Benchmark for C8H7N5O2 (P-1)

Volume
- calculated, r²SCAN+rVV10: 9.9 Å³/atom
- expt.: 10.39 Å³/atom (173 K, diffraction)